cubic disodium oxide (Na2O) [Pn-3m] was studied in LDA (remark: without LO-TO splitting), where its highest Γ-point phonon frequency equals 466 cm⁻¹.

Within PET-OMat-S (machine-learned potential), tetragonal Al7NiPt2Ru4 [P4mm] is found to have a volume per atom of 14 A^3/atom.

rhombohedral SnCu2Ir [R3m] (under an applied pressure of 2.5 GPa) was studied in LAK, where its DOS within ~0.2 eV of E_F equals 0.240 states/eV per atom.

Within PBE, InGaAsSb [P3m1] (-2.4% biaxial strain in the (0001) plane) is found to have a volume per atom of 29 A^3/atom.

Within PBEsol, rhombohedral MoZr4N5 [R-3m] is found to have a DOS within ~0.2 eV of E_F of 0.436 states/eV per atom.

Within PBEsol, hexagonal AlGaIn2S6 [P-6m2] (under an applied pressure of 1 GPa) is found to have a volume per atom of 20 A^3/atom.

monoclinic Ni3PtSi4 [Pm] was studied in PBEsol, where its volume per atom equals 13 A^3/atom.

Within LDA, tetragonal ordered In0.5Al0.5Sb [P-4m2] (strained +4.5% in shear between [001] and [110]) is found to have a wavenumber of the lowest-lying optical phonon at the Brillouin zone centre (negative if imaginary) of 47.60 cm⁻¹.

tetragonal VHfN2 [P4/mmm] was studied in r²SCAN (remark: doubtful), where its net spin moment equals 0.5 μB per atom.

monoclinic GaAuCl4 [C2/m] was studied in PBE+D3(BJ), where its m_e* equals 0.43 m0.

Within r²SCAN, hexagonal MoTaSe4 [P-6m2] is found to have a DOS within ~0.2 eV of E_F of 0.409 states/eV per atom.

Within LAK, Ge3SiO8 [C2/m] (+2% uniaxial strain along [001], other dimensions held) is found to have a harmonic mean of the directional hole effective masses of 1.373 m0, an energy relative to the unstrained structure of 3.047 meV atom⁻¹ and a uniaxial stress (tension positive) of 7.166 GPa.

cubic molybdenum dioxide (MoO2) [Fm-3m] was studied in PET-OMat-S (machine-learned potential), where its volume per atom equals 10 A^3/atom. As measured, MoO2 (P21/c) has a volume of 10.83 Å³/atom (diffraction).

Na2MnTiF8 [I-4] was studied in r²SCAN, where its largest on-site spin moment equals 4.570 Bohr magnetons.

Within PBEsol, orthorhombic HgVLu [Fmm2] (-3% (010) biaxial strain) is found to have a net spin moment of 0.0 μB per atom.

Within MACE-MPA-0 (machine-learned potential), SnGeBi2Sb2Se8 [P2] (remark: without LO-TO splitting) is found to have a highest Γ-point phonon frequency of 179 cm⁻¹.